{"formula": "Cs2Ge3O9Ti", "sg": "P63/m", "xc": "PET-MAD-S 1.6 (machine-learned potential)", "mean atomic volume [A^3/atom]": 15.7, "lab value": "volume 15.46 Å³/atom (diffraction)"}
{"formula": "Pb2BiNbO6", "sg": "Amm2", "xc": "r²SCAN", "mean atomic volume [A^3/atom]": 17.0}
{"formula": "AuGaH2O4", "sg": "Pm", "xc": "GGA-PBE", "mean atomic volume [A^3/atom]": 9.4}
{"formula": "SiO2", "sg": "Fddd", "case": "+2.4% uniaxial strain along [001]", "xc": "GGA-PBEsol", "mean atomic volume [A^3/atom]": 13.9, "lab value": "unstrained SiO2 (P3221): volume 12.56 Å³/atom (diffraction)"}